A B-on-N substitution (B(N)) (next to 4 Nb and 2 Ta) in ordered Ta0.25Nb0.75N (Fmm2) (12.5% B-doped) was studied in PBEsol, where its unit-cell edge length a equals 5.713 angstrom, its b equals 5.917 angstrom, its c-axis lattice parameter equals 10.24 angstrom, its avg. dopant–NN distance (6 neighbors) equals 2.234 angstrom and its ΔV/V (per-atom volumes) equals 1.761 %. InVC2 (R3m) was studied in PBE, where its theoretical largest E_g near the Fermi energy equals 0.661 eV and its theoretical energy gap between occupied and unoccupied states equals 0.661 eV. A sheet of Bi2Sb4Se9 was studied in PBE (remark: doubtful: it includes the strain energy of another functional's geometry), where its E_form equals -0.30 eV per atom. N substituting for O (site 3 of 3) in CdMg4O5 (I-4m2) (10% N) was studied in r2SCAN, where its cell spin magnetic moment equals 1.001 μB and its max. atomic spin moment m_s equals 0.548 μB. HfZr2Se6 (P-31m) was studied in WC (remark: doubtful: the gap is so narrow that the bands may be crossed or inverted), where its theoretical minimum direct energy gap equals 1.022 eV. CrB4 (Pnnm) was studied in TPSS, where its electronic density of states near the Fermi level (within about 0.4 eV) equals 0.121 states/eV per atom. Within MACE-MPA-0 (machine-learned potential), the (110) surface of SnGe (F-43m) (4.3 Å film, hydrogen-capped) is found to have a surface formation energy with respect to the bulk and H2 molecules of 0.350 J m⁻². Within PBEsol, a P-on-C substitution (P(C)) in Zr2CS MAX phase (P6_3/mmc) (1 of 8 replaced) is found to have a substitution energy E_sub of 0.23 eV. Within PBE, a La2Ni2In(101) slab (P4/mbm) (6.9 Å thin film) is found to have a mean nearest-neighbour distance of 2.685 angstrom, a film thickness (nucleus to nucleus) of 6.060 angstrom and a separation of the closest pair of atoms of 2.495 angstrom. an ordered W0.5Mo0.5(010) slab (Cmmm) (6.7 Å thin film) was studied in PBE, where its WF equals 4.76 eV. A Hf-on-In substitution (Hf(In)) (site 2 of 3) in In3GaAlSb5 (R3m) (1 of 12 replaced) was studied in PET-OMat-S (machine-learned potential), where its substitution energy E_sub equals 0.76 eV. Within r2SCAN, a neutral Zn vacancy (site 2 of 4) in CdZn2S3 (P3m1) (36-atom cell, from the pure elements) (remark: doubtful: it includes the strain energy of another functional's geometry) is found to have an E_f of 4.76 eV. A sheet of Sb2SeTe2 (R3m) (2 layers) was studied in LDA, where its theoretical minimum direct energy gap equals 0.389 eV. In the lab, bulk Sb2SeTe2 (R-3m) shows a band gap of 0.34 eV (296 K, optical transmission). Within PBE, Ni4InSb (P-6m2) is found to have a unit-cell edge length a of 4.300 angstrom and a c-axis lattice parameter of 5.281 angstrom. The (0001) surface of Rb3Bi (P63/mmc) (17.4 Å film) was studied in r2SCAN, where its VBM depth below vacuum equals 2.12 eV. Within PBEsol, a Hf-on-Ti substitution (Hf(Ti)) in TiSi2-type TiGe2 (12.5% Hf-doped) is found to have an electronic density of states near the Fermi level (within about 0.4 eV) of 0.380 states/eV per atom.